Simulation summary

Within optB88-vdW, SiGe (space group R-3m) is found to have a volume of 22 Å3/atom. Experiment gives unstrained PtSe2 (P-3m1) a volume of 20.18 Å³/atom (diffraction). CdI2-type platinum(IV) selenide (biaxially strained by +1% in the (0001) plane) was studied in rev-vdW-DF2, where its volume equals 21 Å3/atom. BaSrZrSnO6 (space group P4/mmm) was studied in rigid-ion Morse (force field), where its volume equals 14 Å3/atom. CaHfCo5Ni5 (space group Cmm2) (under uniaxial strain of -2.4% in the [010] direction) was studied in PET-OMat-S (machine-learned potential), where its volume equals 13 Å3/atom.